When BaIrO₃ [P6₃/mmc, hexagonal] is calculated with HSE, the bandgap calculated with spin–orbit coupling (SOC) is 0.00 eV. Experiment gives BaIrO3 (9R, C2/m) an optical gap of 0.15 eV (single crystal, approximate, gap opening below the 180 K magnetic transition).
When CaRu₂Sb₂ [I4/mmm, tetragonal] is calculated with HSE, the bandgap calculated with spin–orbit coupling (SOC) is 0.00 eV.
When BaMgPtGe₂ [I-4m2, tetragonal] is calculated with r²SCAN, the bandgap calculated with spin–orbit coupling (SOC) is 0.00 eV.
When La₂Ni₅Pt₅ [Pmmm, orthorhombic] is calculated with r²SCAN, the bandgap calculated with spin–orbit coupling (SOC) is 0.00 eV.
When NiRhPt₂ [Cmmm, orthorhombic] is calculated with r²SCAN, the bandgap calculated with spin–orbit coupling (SOC) is 0.00 eV.
When LaAu₇Ga₅ [Imm2, orthorhombic] is calculated with r²SCAN, the bandgap calculated with spin–orbit coupling (SOC) is 0.00 eV.
We ran HSE on TiW2Te2Se4 [P3m1] and found that its bandgap calculated with spin–orbit coupling (SOC) is 0.00 eV.
We ran r²SCAN on Hf2Zr2Co2In5 [P2/m] and found that its bandgap calculated with spin–orbit coupling (SOC) is 0.00 eV.
We ran HSE on K₄RhSbCl₁₂ [P4/mmm, tetragonal] and found that its bandgap calculated with spin–orbit coupling (SOC) is 1.32 eV.
We ran r²SCAN on HfTi2NiCu2Al3 [Amm2] and found that its bandgap calculated with spin–orbit coupling (SOC) is 0.00 eV.
When AuTl₅Sb₂ [R-3m, rhombohedral] is calculated with HSE, the bandgap calculated with spin–orbit coupling (SOC) is 0.00 eV.
We ran r²SCAN on Th₇Fe₃ [P6₃mc, hexagonal] and found that its bandgap calculated with spin–orbit coupling (SOC) is 0.00 eV. In the lab, it shows a band gap of 0 eV (a metal, no gap).
We ran HSE on ordered La₃GeTe₀.₅Se₁.₅ [C2/m, monoclinic] and found that its bandgap calculated with spin–orbit coupling (SOC) is 0.00 eV.
We ran r²SCAN on Mg₄Pt₇Si₆ [Im-3m, cubic] and found that its bandgap calculated with spin–orbit coupling (SOC) is 0.00 eV.
We ran r²SCAN on ZrAuGe [Pnma] and found that its bandgap calculated with spin–orbit coupling (SOC) is 0.00 eV.
When BaPt3GeSb [Cmcm] is calculated with r²SCAN, the bandgap calculated with spin–orbit coupling (SOC) is 0.00 eV.